Formula	Space group	Case	Theory	Remark	Result	experiment
intermetallic Ba2CaGa	Cmmm	-	r2SCAN	-	density 3.57 g/cm^3; cohesive energy of the solid 2.47 eV atom⁻¹; DOS at E_F 0.666 per eV per atom	-
HLaSe	P63/mmc	-	r2SCAN	-	magnetic moment per atom 0.00 Bohr magnetons per atom	-
AgC2O6Rh	P-31c	-	r²SCAN+D4	-	formation energy from the elements -1.12 eV atom⁻¹	-
bismuth scandate (BiScO3)	R3c	-	DD-r²SCANH with spin-orbit coupling	-	calculated band-gap energy 4.36 eV	-
Ti2MnBe2	Fdd2	-	r2SCAN	-	density 4.33 g/cm^3; cohesive energy of the solid 4.13 eV atom⁻¹; DOS at E_F 0.624 per eV per atom	-
Hg2Nb2O7	P41212	-	r2SCAN	-	atomic volume 13.1 Å³ per atom	-
Be2C2N2Ti3	R-3m	-	r2SCAN	-	atomic volume 8.7 Å³ per atom	-
europium chloride EuCl9	R-3	-	r²SCAN+rVV10	the magnetic order is undecided	magnetic moment per atom 0.60 Bohr magnetons per atom	-
potassium lithium selenide KLiSe	P4/nmm	-	r2SCAN	-	calculated band-gap energy 3.21 eV	-
PPdRbS4	I4/mcm	-	r²SCAN+rVV10	-	calculated lowest direct bandgap 1.75 eV	-
intermetallic SrPdAg4	P-6m2	-	r2SCAN	-	room-temperature resistivity 6.9 μΩ-cm	-
CdSb-type zinc monoarsenide	-	-	r²SCANh	-	calculated band-gap energy 1.05 eV	band gap 0.9 eV (diffuse reflectance)
C6O18Pb5Sn	Cm	-	r2SCAN	-	density 6.37 g/cm^3; formation energy ΔE_cp relative to the most competing phases 46 meV atom⁻¹; cohesive energy of the solid 5.26 eV atom⁻¹	-
4H-tin disulfide	-	temperature: 300	Boltzmann equation in r²SCAN+rVV10	-	average lattice thermal conductivity at 300 K from the Boltzmann transport equation with r2SCAN 10.60 W/(m K); lowest principal lattice thermal conductivity at 300 K from the phonon Boltzmann equation with r2SCAN force constants 2.01 W/(m K); r2SCAN+rVV10 anisotropy ratio (max/min) of the lattice thermal conductivity at 300 K 7.4; r2SCAN+vdW average phonon linewidth-to-frequency ratio at 300 K 1.9 %; fraction of the phonon thermal conductivity carried by interband tunneling at 300 K (r2SCAN BTE) 1 %	SnS2 (P-3m1): thermal conductivity 3.45 W/(m K) (nanostructure, 16 nm, in the basal plane, 295 K, microfabricated thermoelectric measurement platform)
intermetallic LaMgSn	I4/mmm	-	r2SCAN	-	formation energy from the elements -0.71 eV atom⁻¹	-
cesium lead oxide Cs2Pb2O3	I213	-	r2SCAN	-	density 6.37 g/cm^3; formation energy ΔE_cp relative to the most competing phases -52 meV atom⁻¹; cohesive energy of the solid 3.61 eV atom⁻¹	-
BrI2Rb	Pnma	-	DD-r²SCANH with spin-orbit coupling	-	calculated band-gap energy 3.26 eV	-
Na7CdPb	F222	-	r²SCAN, for the best-conducting or the mean polarisation	-	lowest plasmon energy ħω_p (highest-conductivity or averaged polarization) 7.40 eV	-
Fe2OF3	Amm2	-	harmonic phonons (r²SCAN+U, with PBEsol+U's Born charges)	-	softest zone-centre optic mode frequency (r²SCAN+U, negative when imaginary) 75 cm^-1; r2SCAN+U maximum zone-center phonon frequency without the nonanalytic correction 662 cm^-1; lowest phonon frequency at cell-doubling wave vectors (r2SCAN+U, negative if imaginary) 82 cm^-1; largest imaginary phonon frequency (r2SCAN+U, reported as negative, 0 if none) 0 cm^-1; maximum phonon frequency ω_max calculated with r²SCAN+U 695 cm^-1; mean phonon wavenumber at the r²SCAN+U level 295 cm^-1	-
tantalum pentoxide (Ta2O5)	I4/mmm	-	r2SCAN	-	density 7.40 g/cm^3; formation energy ΔE_cp relative to the most competing phases 38 meV atom⁻¹; cohesive energy of the solid 7.35 eV atom⁻¹	Ta2O5 (rhombic): density 8.2 g/cm³, cohesive energy 7.1745 eV per atom (0 K)
ordered Ga0.5Al0.5Sb	P-4m2	-	HSE06	-	calculated lowest direct bandgap 1.22 eV; density 4.85 g/cm^3; formation energy ΔE_cp relative to the most competing phases 4 meV atom⁻¹	-
gamma-lithium thiophosphate	-	-	r2SCAN	-	electronic part of the relative permittivity at the r²SCAN level 3.87	-
ScRh3B	Pm-3m	-	r2SCAN	-	density 8.84 g/cm^3; formation energy ΔE_cp relative to the most competing phases -30 meV atom⁻¹; cohesive energy of the solid 6.11 eV atom⁻¹; DOS at E_F 0.68 per eV per atom	-
hafnium nitride iodide (HfNI)	Pmmn	-	r²SCAN+rVV10, averaged at 300 K	-	avg. m_h* 0.42 m0	-
lanthanum cadmium antimonide LaCdSb2	P4/nmm	-	r2SCAN	-	density 7.26 g/cm^3; formation energy ΔE_cp relative to the most competing phases 75 meV atom⁻¹; cohesive energy of the solid 3.29 eV atom⁻¹; DOS at E_F 0.60 per eV per atom	-
Ac4BiO4Sb3	Pmm2	-	r²SCAN+rVV10	-	E_p,mid/E_p,max of the three principal plasma energies 0.99	-
vacancy-ordered double perovskite Cs2PdBr6	Fm-3m	-	r2SCAN	-	electron effective mass m* 0.57 m0	-
SrIr2As2	I4/mmm	-	r2SCAN	-	atomic volume 20.2 Å³ per atom	-
mercury niobium oxide HgNbO3	I4122	gap: HSE06	the Bethe-Salpeter equation (on r²SCAN's bands, from HSE06's gap)	-	optical gap (first bright exciton, based on the HSE06 fundamental gap) 3.63 eV	-
iron indium gallium telluride FeIn2GaTe4	C2	-	r²SCAN+rVV10	-	electron effective mass m* 1.86 m0	-
Bi(NH2)S	Immm	-	optB86b-vdW	-	atomic volume 16.5 Å³ per atom	-
intermetallic LuPt2Al2	I4/mmm	-	r2SCAN	-	hyperbolic bandwidth 0.00 eV; chroma 25; perceptual lightness L* 85; a* -1; b* value 25; minimum plasma frequency over polarization directions 5.64 eV	-